Computed values

formula; symmetry; case; functional; remark; result; lab value
La3GaO; P4/mmm; (110) surface, 10.7 Å film; rMS-RPBEl; -; mean density of states in a window of roughly ±0.2 eV centred on E_F 0.909 states/eV per atom; -
(11-20) Al3CuNi surface; R3m; 4.2 Å film; HSE; -; workfunction 4.42 eV; -
MnCrSb2O8; Cmmm; -; GGA-PBEsol; not the ground state; lowest zone-center optical phonon frequency (negative if imaginary) 127.3 cm⁻¹; -
Nb3B2; P4/mbm; Au_Nb center (6-fold site), 1 in 18; r2SCAN+SOC; -; mean density of states in a window of roughly ±0.4 eV centred on E_F 0.354 states/eV per atom; -
(0 1 0) BiAl2SbO8 surface; Cmmm; 9.8 Å film; MACE-MPA-0 (machine-learned potential); -; surface energy 0.49 J/m2; -
Sn8Ni3Mn; P422; -; BEEF-vdW; doubtful: it includes the strain energy of another functional's geometry; ΔE_mix vs. I4/mcm NiSn2 and I4/mcm MnSn2 7.724 meV per atom; -
PdCo; -; film with its surfaces parallel to the (10-10) planes, about 9 Å thick ({211} on the underlying cubic axes); TM; -; "mean density of states in a window of roughly ±0.2 eV centred on E_F 1.187 states/eV per atom; spin polarization near the Fermi level -56.60 %; maximum atom-resolved spin moment 1.983 μB"; -
Ir6Ti2B; Fm-3m; Nb_Ti center, 1 in 8; r²SCAN; -; substitution energy E_sub 0.88 eV; -
SnAgBaNaSe4; I-4; -; N12-SX; -; calculated band gap 1.68 eV; -
Mg4Ba2Te5S; C2; -; mBEEF; -; directionally averaged hole effective mass (harmonic mean) 0.420 m0; -
Na2TiF6; P-31m; -; LDA; -; volume per atom 12.1 Å^3/atom; Na2TiF6 (P-3m1): volume = 13.93 Å³/atom (diffraction)
TaRhAl2; P4/mmm; (110) surface, 4.1 Å film; PBEsol+DMFT; -; calculated band gap 0.00 eV; -
(1 0 0) PtLaGe3 surface; I4mm; 4.5 Å film; WC; doubtful: it includes the strain energy of another functional's geometry; surface energy 0.94 J/m2; -
Ge3O4; -; film with its surfaces parallel to the (010) planes, about 12 Å thick; HSE; -; calculated direct band gap 2.553 eV; -
Cu2NbVO6; R3; -; r²SCAN; doubtful: the cell and its end members may not have kept one structure; ΔE_mix vs. R-3 CuVO3 and R-3 CuNbO3 1.215 meV per atom; -
Pt2Co5; C2/m; -; MACE-MPA-0 (machine-learned potential); -; volume per atom 12.5 Å^3/atom; -